DFT results

| formula | space group | system | method | result | expt. |
|---|---|---|---|---|---|
| LiSi2P3 | #36 | - | r2SCAN+rVV10 | volume 19.0 Å³ per atom | - |
| hR24-WB3 | R-3m | - | DFT-r2SCAN | net magnetic moment 0.00 μB per atom | - |
| Pb2ZrTiO6 | P4mm | - | DFT-r2SCAN | shear modulus 47 GPa; Young's modulus 123 GPa | PbZr0.5Ti0.5O3 (alloy): shear modulus = 30 GPa (ceramic, sample possibly porous) |
| rhombohedral PbNb2O6 | R3m | - | r2SCANh | net magnetic moment 0.00 μB per atom | - |
| HfPt | #164 | spin-paired calculation | DFT-r2SCAN | formation energy -1.05 eV per atom | HfPt (Cmcm): formation enthalpy = -226 kJ/mol (experimental value quoted from Gachon et al.) |
| Sc3Rh4Al | #166 | - | phonons alone in r2SCAN, at 300 K | mean free path of electrons at 300 K in r2SCAN, with any correction for spin-orbit coupling 32.5 nm; phonon-limited resistivity at 300 K 12.17 μΩ cm | - |
| Ho4S3 | #166 | (0001) surface plane | DFT-r2SCAN | surface energy 1.11 J/m² | - |
| ThMn2Ge2 | I4/mmm | - | DFT-r2SCAN | shear modulus 64 GPa; Young's modulus 158 GPa | - |
| Sc3Cu | #62 | - | DFT-r2SCAN | ratio of the second-greatest to the greatest of the three principal plasma energies 0.76; share of sunlight that a flat surface absorbs 45 %; transmittance of daylight through a film 10 nm thick 26 %; plasmonic quality −ε1/ε2 at 633 nm 0.11; reflectance at 633 nm 56 %; contrast of the reflectance between polarisations at 633 nm 3 points | - |
| theta-Al2O3 | - | - | r2SCAN, of the electrons alone, at long wavelengths | birefringence 0.010; refractive index 1.724 | Al2O3 (corundum): refractive index = 1.768 (white sapphire); Al2O3 (corundum, R-3c): size of the birefringence = 0.008 (ruby and sapphire varieties) |
| MgIn2Bi | #123 | - | r2SCAN+rVV10 | formation energy -0.04 eV per atom | - |
| MgAg2Zn | Fm-3m | - | DFT-r2SCAN | resistivity at 300 K 4.8 μΩ cm | - |
| Fe5GeB2 | #140 | (001) surface plane | r2SCAN+rVV10 | surface energy 2.11 J/m² | - |
| CaAg2Al3 | #191 | (11-21) surface plane | DFT-r2SCAN | work function 4.07 eV | - |
| AgO | #14 | start: HSE06 | G₀W₀@HSE06 | least direct gap by G0W0 from HSE06 1.24 eV; excess of the least direct gap over the band gap by G0W0 from HSE06 0.26 eV | - |
| CdAl4P4Se | #8 | - | r2SCANh | formation energy -0.75 eV per atom | - |
| K2PdAs2 | #63 | - | DFT-r2SCAN | volume 28.2 Å³ per atom | - |
| CaBiTaO5 | Pbca | - | DFT-HSE06 | calculated least direct gap 4.36 eV | - |
| Mg3Ga4O9 | #35 | - | DFT-HSE06 | volume 12.0 Å³ per atom | - |
| Ag2CdSiTe4 | #121 | - | r2SCAN, on the structure from r2SCANh | electronic permittivity in r2SCAN 9.24 | - |
| Sr2CaSi2N2 | P21/m | - | isotropic Eliashberg theory in r2SCAN | superconducting temperature by isotropic Eliashberg theory 0.0 K | - |
| ZrMn6Si6 | #191 | double counting: fixed, kelvin: 600 | r2SCAN+DMFT at 600 K with a fixed double counting | magnetic ions' share of the states at the poorer edge of the gap by DMFT, taken as 0 if there is no gap or a wide band sets it 0.00 % | - |
| RbErZnSe3 | #63 | - | DFT-HSE06 | lattice thermal conductivity in its best direction at 300 K by the Boltzmann equation in HSE06 1.93 W/(m K) | - |
| GaAlN2 | #156 | - | DFT-r2SCAN | volume 10.9 Å³ per atom | - |